| formula | space group | system | method | remark | hole conductivity effective mass (directional harmonic mean) [mₑ] | measured |
|---|---|---|---|---|---|---|
| ZrS<sub>3</sub> | Cmcm | +0.5% uniaxial strain parallel to [001] | EV93 | - | 1.099 | unstrained ZrS3 (P21/m): hole mass = 0.87 m_e (along b, nano-ARPES) |
| hexagonal diamond Si | P6<sub>3</sub>/mmc | - | DFT-LDA | doubtful: the gap is so narrow that the bands may be inverted | 0.267 | Si (Fd-3m): hole mass = 0.49 m_e (300 K) |